DFT results

| Compound | Space group | System | Method | Remark | Result | measured |
|---|---|---|---|---|---|---|
| fluorite-type cobalt disilicide | - | at 20 GPa | r²SCAN | - | calculated band gap Eg 0.00 eV | - |
| wurtzite zinc(II) oxide | - | -1% biaxial strain in the (0001) plane | PBEsol | - | lattice constant a 3.199 Å; unit-cell parameter c 5.268 Å; crystallographic density Dx 5.788 g cm⁻³; mean NN distance 1.963 Å; shortest O–X distance (X in the first shell) 1.963 Å; maximum distance from O to its first-shell neighbors 1.969 Å | unstrained ZnO (wurtzite, P63mc): a = 3.249, c = 5.207 Å (300 K); unstrained ZnO (zincite, P63mc): density 5.67 g/cm³ |
| YScIn2N4 | R3m | - | PBEsol | - | electron effective mass 0.38 mₑ | - |
| YAgO2 | P6_3/mmc | - | PBEsol | - | G_Hill 30.87 GPa; polycrystalline Young's modulus (Hill) 85.13 GPa; stiffness matrix element C11 177.7 GPa; stiffness matrix element C12 63.31 GPa; stiffness matrix element C13 83.19 GPa | - |
| marcasite ruthenium diphosphide | - | - | GW (G₀W₀@PBEsol) | - | calculated Eg^dir 1.474 eV | - |
| NaInSe2 | R-3m | - | PBEsol | - | stiffness matrix element C33 61.10 GPa; stiffness matrix element C44 22.96 GPa; VRH Poisson's ratio 0.250; longitudinal acoustic velocity (polycrystalline average) 3.832 km s⁻¹; polycrystalline transverse sound velocity 2.213 km s⁻¹; elastic Debye temperature θD 254.6 K | - |
| Pt3Cu | P-6m2 | on the lattice of Ru3Cu | PBEsol | - | mean density of states in a window of roughly ±0.2 eV centred on EF 1.185 states/eV per atom; average Fermi velocity 3.846 10⁵ m/s; polarization-averaged intraband plasma energy 7.067 eV; ab-plane unscreened plasma frequency 7.752 eV; Drude ħω_p (c-axis component) 5.446 eV; bulk resistivity × MFP, directional mean 5.285 10⁻¹⁶ Ω m² | - |
| K3IO | Pm-3m | - | PBEsol | without LO-TO splitting | highest Γ-point phonon frequency 215 cm-1 | - |
| cubic Laves phase LaIr2 | - | - | PET-OMAD-S (machine-learned potential) | without LO-TO splitting | highest Γ-point phonon frequency 183 cm-1 | - |
| cristobalite-type boron phosphate | - | +2% biaxial strain in the (100) plane | PBEsol | - | VRH Poisson's ratio 0.076; longitudinal acoustic velocity (polycrystalline average) 7.000 km s⁻¹; polycrystalline transverse sound velocity 4.741 km s⁻¹; elastic Debye temperature θD 690.6 K | - |
| Heusler LuCu2In | Fm-3m | - | PBEsol | without LO-TO splitting | highest Γ-point phonon frequency 164 cm-1 | - |
| CaZn2P2 | P-3m1 | - | HSE06@PBE | - | calculated band gap Eg 1.59 eV | - |
| AgCuSn2 | P-3m1 | - | r²SCAN | - | elastic Debye temperature θD 231.1 K | - |
| Li2AuSn | F-43m | - | PBEsol | - | compression modulus 66 GPa | - |
| rhodium monotelluride | P6_3/mmc | - | PW91 | - | mean density of states in a window of roughly ±0.2 eV centred on EF 0.612 states/eV per atom; average Fermi velocity 5.140 10⁵ m/s | - |
| NiAs-type PtSn | P6_3/mmc | -3.6% biaxial strain in the (0001) plane | PBE | - | volume 20.3 Å3/atom | unstrained PtSn (P63/mmc): volume 19.78 Å³/atom (diffraction) |